Simulation summary

AlB2-type YB2 (P6/mmm), -3.6% biaxial strain in the (0001) plane, other dimensions held
functional: DFT (r2SCAN)
ρλ perpendicular to the c-axis: 9.610 10⁻¹⁶ Ω m²
(ρλ)_c: 14.48 10⁻¹⁶ Ω m²
strain-induced change in total energy: 43.86 meV atom⁻¹
average in-plane stress (tensile positive): -17.28 GPa

NbRu2Ir (P4/mmm)
functional: DFT (r2SCAN)
incompressibility: 306 GPa

InN3ScY (P3m1)
functional: PW91
electron effective mass: 0.47 mₑ

B2 CuY
functional: LDA (VWN)
theoretical bandgap: 0.0 eV
experimental value: band gap 0 eV (B2 (CsCl type), a metal, no gap)

Mo2PtTa (P42/mmc)
functional: r2SCAN+SOC
remark: doubtful: it includes the strain energy of another functional's geometry
formation energy: -0.2 eV per atom

RuO2 (P42/mnm)
functional: PET-OMAD-S (machine-learned potential)
average volume per atom: 10 Å³ per atom
experimental value: volume 10.45 Å³/atom (diffraction)

TlSbO3 (R-3)
functional: DFT (PBEsol)
remark: without LO-TO splitting
maximum zone-center phonon frequency (no LO-TO splitting): 635 cm⁻¹

rock-salt scandium nitride (Fm-3m), +2% uniaxial strain parallel to [001]
functional: DFT (r2SCAN)
mass density: 4.253 g/cm^3
average nearest-neighbor distance ⟨dNN⟩: 2.240 Å
minimum first-shell distance around Sc: 2.240 Å
distance from scandium to the furthest atom in its first coordination sphere: 2.294 Å
average lateral strain: -0.405 %
experimental value: unstrained ScN (Fm-3m): density 4.298 g/cm³ (X-ray)